Calculated properties

At the BLYP level, perovskite LaScO₃ shows a unit cell dimension a of 5.903 Å, a b lattice parameter of 8.229 Å and a unit-cell edge length c of 5.751 Å. As measured, it has a = 5.794, b = 8.095, c = 5.678 Å (295 K, on the paper's own axes).

At the optB86b-vdW level, Cs2TeI6 in Fm-3m shows a mean atomic volume of 44.1 Å^3/atom.